First-principles data

Crystal & Space group & System & Method & Remark & Result & experiment \\
\hline
HfHgF6 & R-3, rhombohedral & - & r2SCAN & - & magnetic moment 0.00 μB/atom & - \\
Ga2SbSe2 & R-3m, rhombohedral & - & r2SCAN+rVV10 & - & density 5.14 g/cm³; energy above competing phases 44 meV/atom; cohesive energy 3.35 eV/atom & - \\
L10 PtCo(2 0 1) & - & - & r2SCAN & - & surface energy 2.04 J/m2 & - \\
Hf4PbSr3Ge4O20 & P2, monoclinic & temperature: 300 & Boltzmann equation in PET-MAD, on a structure that the potential relaxed and DFT didn't & - & mean lattice thermal conductivity at 300 K by the Boltzmann equation in a learned potential 1.31 W/(m K); lattice thermal conductivity in its best direction at 300 K by the Boltzmann equation in a learned potential 1.66 W/(m K); lattice thermal conductivity in its worst direction at 300 K by the Boltzmann equation in a learned potential 1.03 W/(m K); ratio of the best direction's lattice thermal conductivity to the worst's at 300 K by the Boltzmann equation in a learned potential 1.61; mean lattice thermal conductivity with one isotope of each element at 300 K by the Boltzmann equation in a learned potential 1.32 W/(m K); mean width of the phonons, as a share of their frequency, at 300 K by the Boltzmann equation in a learned potential 3.62 % & - \\
Pr2O2Te (praseodymium oxytelluride) & I4/mmm, tetragonal & - & r2SCAN+rVV10 & - & density 6.78 g/cm³; energy above competing phases -185 meV/atom & - \\
NaK2Te2I & P63/mmc, hexagonal & - & r2SCAN+rVV10 with the gap of HSE06, with independent particles & - & film's extinction coefficient k at 193 nm 1.22; film's refractive index n at 193 nm 1.88 & - \\
Mg2TeS & I-42d & temperature: 300 & Boltzmann equation in PET-MAD, on a structure that the potential relaxed and DFT didn't & - & share of the lattice thermal conductivity that is tunnelling between modes at 300 K by the Boltzmann equation in a learned potential 1.24 %; share of the heat-carrying phonons' scattering that is by four-phonon collisions at 300 K by the Boltzmann equation in a learned potential 11.5 %; free path beyond which half of the heat is carried at 300 K by the Boltzmann equation in a learned potential 167.9 nm; lattice thermal conductivity along a at 300 K by the Boltzmann equation in a learned potential 11.31 W/(m K); lattice thermal conductivity along b at 300 K by the Boltzmann equation in a learned potential 11.31 W/(m K); lattice thermal conductivity along c at 300 K by the Boltzmann equation in a learned potential 10.36 W/(m K) & - \\
ZnSi2PN5 & Cm, monoclinic & - & HSE06 & - & calculated least direct gap 4.17 eV & - \\
TlPO3 (thallium(I) metaphosphate) & P21/c, monoclinic & - & r2SCAN & - & density 5.74 g/cm³; cohesive energy 4.78 eV/atom & - \\
Zr3Sm2O9 & P-1, triclinic & - & r2SCAN & - & electronic permittivity 4.63; lowest optical vibration at Γ 70 cm⁻¹; highest vibration at Γ, with the longitudinal shift 794 cm⁻¹; mean frequency of the polar vibrations 127 cm⁻¹ & - \\
Pd3Ca2Li(0001) & R-3m, rhombohedral & - & r2SCAN & - & work function 2.67 eV & - \\
ReMo2W(2 1 0) & Fm-3m, cubic & - & r2SCAN & - & surface energy 3.49 J/m2 & - \\
Ga3Ni3Sc14 & P42/nmc, tetragonal & - & r2SCAN & - & shear modulus 42 GPa; Young's modulus 107 GPa & - \\
Sc3CaO2N2 & Cmmm, orthorhombic & - & r2SCAN & - & contrast of the reflectance between polarisations at 633 nm 10 points; mean ε2 of the transitions between bands from 800 to 2500 nm 1.5; mean absorption of a small sphere in water from 700 to 1350 nm 41.0 μm² per μm³; mean absorption of a small sphere in water from 400 to 700 nm 4.3 μm² per μm³ & - \\
Hf4C3Cl2 & P-3m1, trigonal & - & r2SCAN & - & volume 15.8 Å³/atom & - \\
ordered Na0.5Li0.5VMoO6 & Cm, monoclinic & - & r2SCAN+rVV10 & - & formation energy -2.34 eV/atom & - \\
Y3GaTe6 & Cmc21 & - & r2SCAN & - & shear modulus 21 GPa; Young's modulus 54 GPa & - \\
NaVO3 (sodium vanadium trioxide) & R-3, rhombohedral & - & r2SCAN & - & electronic permittivity by r2SCAN 4.46 & - \\
kyanite (Al2SiO5) & - & - & r2SCAN & without LO-TO splitting & highest zone-center phonon 1021 cm-1 & - \\
ScTlTe2 & R-3m, rhombohedral & - & r2SCAN+rVV10 & - & density 6.70 g/cm³; energy above competing phases -50 meV/atom; cohesive energy 3.95 eV/atom & - \\
Tc2Zr13 & I4/m, tetragonal & - & r2SCAN & - & mean ε2 of the transitions between bands from 800 to 2500 nm 51.5; mean absorption of a small sphere in water from 700 to 1350 nm 4.8 μm² per μm³; mean absorption of a small sphere in water from 400 to 700 nm 12.2 μm² per μm³ & - \\
AlBAs2 & I-42d, tetragonal & - & r2SCAN & - & volume 17.9 Å³/atom & - \\
PbAg3Ge2Si2P6 & Fmm2, orthorhombic & - & r2SCAN with the gap of HSE06, with independent particles & - & film's extinction coefficient k at 365 nm 2.41; film's refractive index n at 365 nm 4.03 & - \\
La2Ti2O7 & P21 & - & r2SCAN & - & volume 12.7 Å³/atom & volume = 12.65 Å³/atom (diffraction) \\